DFT results

crystal	space group	case	theory	remark	result	measured
L12 GeMn3	-	-	r2SCAN meta-GGA	-	electronic DOS in a window of about ±0.2 eV centered on the Fermi energy 0.610 states/eV per atom; average Fermi velocity 2.892 10⁵ m/s; DOS spin polarization near EF -42.54 %; largest on-site spin moment 3.245 μ_B	ordered moment = 0.87 μB (powder, for Mn, saturation magnetisation per Mn)
MoNiTi2	Fm-3m	-	HSE06 hybrid DFT	-	electronic DOS in a window of about ±0.2 eV centered on the Fermi energy 0.318 states/eV per atom; average Fermi velocity 5.321 10⁵ m/s	-
TaV5	P-3m1	-	AM05	-	electronic DOS in a window of about ±0.2 eV centered on the Fermi energy 1.597 states/eV per atom	-
O6PbPtSb	P312	-	r²SCAN+rVV10	-	electronic DOS in a window of about ±0.2 eV centered on the Fermi energy 0.318 states/eV per atom	-
B2 CoGa	-	+6.75% shear deformation between [001] and [110]	optB88-vdW	-	electronic DOS in a window of about ±0.2 eV centered on the Fermi energy 0.774 states/eV per atom; average Fermi velocity 2.479 10⁵ m/s; E(ε) − E(0) 16.63 meV atom⁻¹; shearing stress 6.470 GPa	-
CDy2N2O2	P-3m1	using the La2CN2O2 cell parameters	MS0	-	electronic DOS in a window of about ±0.2 eV centered on the Fermi energy 1.441 states/eV per atom; DOS spin polarization near EF -100 %; largest on-site spin moment 4.721 μ_B	-
AlCTaZr	P-3m1	-	WC	-	electronic DOS in a window of about ±0.2 eV centered on the Fermi energy 0.331 states/eV per atom; energy relative to the P63mc phase 38.00 meV atom⁻¹	-
Lu2SiS	R-3m	-	r²SCAN+SOC	-	electronic DOS in a window of about ±0.2 eV centered on the Fermi energy 0.225 states/eV per atom; average Fermi velocity 5.204 10⁵ m/s	-
CrPt	P4/mmm	-	DFT (PBEsol)	not the ground state	electronic DOS in a window of about ±0.2 eV centered on the Fermi energy 1.055 states/eV per atom; average Fermi velocity 3.679 10⁵ m/s; DOS spin polarization near EF 33.79 %; largest on-site spin moment 0.830 μ_B	CrPt (CuAu (L1_0) type, P4/mmm): ordered moment = 2.24 μB (for Cr, 298 K, neutron diffraction)
TiZr5	C2/m	-	HISS	doubtful: it relaxed to a cell whose proportions differ from the given one's by over 8%	electronic DOS in a window of about ±0.2 eV centered on the Fermi energy 1.024 states/eV per atom	-
Cu2Sc3Zn	P4/mmm	-	AM05	-	electronic DOS in a window of about ±0.2 eV centered on the Fermi energy 0.776 states/eV per atom	-
Cu4In2ScTi	P4/mmm	-	HSEsol	-	electronic DOS in a window of about ±0.2 eV centered on the Fermi energy 0.231 states/eV per atom	-
AgAuPtY	I-4m2	uniaxial [001] strain of +1%	r2SCAN meta-GGA	-	electronic DOS in a window of about ±0.2 eV centered on the Fermi energy 0.436 states/eV per atom; average Fermi velocity 5.281 10⁵ m/s; E(ε) − E(0) 0.215 meV atom⁻¹; axial stress under uniaxial loading (tensile positive) 0.663 GPa	-
Mg3YCu4	P4/mmm	-	DFT (PBEsol)	-	electronic DOS in a window of about ±0.2 eV centered on the Fermi energy 0.496 states/eV per atom; isotropic shear modulus μ (Hill approximation) 31.38 GPa; Young's modulus (Voigt–Reuss–Hill average) 82.67 GPa; elastic modulus C11 140.2 GPa; elastic modulus C12 23.79 GPa; elastic modulus C13 61.71 GPa	-
Ga2AlPSb2	P3m1	+2% biaxial strain in the (10-10) plane	vdW-DF3-opt2	-	electronic DOS in a window of about ±0.2 eV centered on the Fermi energy 0.048 states/eV per atom	-
gamma-FeSi2	-	+1% (111) biaxial strain, out-of-plane dimension fixed	DFT-LDA	-	electronic DOS in a window of about ±0.2 eV centered on the Fermi energy 0.855 states/eV per atom; average Fermi velocity 4.124 10⁵ m/s; E(ε) − E(0) 3.241 meV atom⁻¹; mean biaxial stress (tension positive) 4.086 GPa	-